MgGeO3 (Pbca): calculated and measured properties

Highest zone-center phonon (calculated without LO-TO splitting). Experiment gives 903 cm⁻¹ (powder, micro-Raman spectroscopy). Calculations give 1030 cm⁻¹ with rigid-ion Morse (force field), 888.6 cm⁻¹ with PET-OMAD-S (machine-learned potential), 939 cm⁻¹ with CAM-B3LYP, 928 cm⁻¹ with DFT-HSE06, 920 cm⁻¹ with DFT-r2SCAN and 890.5 cm⁻¹ with DFT-PBEsol.

Band gap. Measurements give 5.68 eV (optical gap, polycrystal, 295 K, diffuse reflectance). Calculations give 3.88 eV with r2SCAN+D3(BJ)-ATM, 4.25 eV with MVS, 3.17 eV with DFT (LDA), 7.14 eV with DD-RSH-CAM with spin-orbit coupling, 4.99 eV with HSE06 with spin-orbit coupling, 4.99 eV with DFT-HSE06, 3.16 eV with rev-vdW-DF2, 8.33 eV with CAM-B3LYP, 3.84 eV with DFT-r2SCAN and 3.00 eV with DFT-PBEsol.

Static dielectric constant. Experiment gives 6.8 (polycrystal, microwave dielectric measurement). Calculations give 7.7 with DFT-HSE06 and 7.76 with DFT-r2SCAN.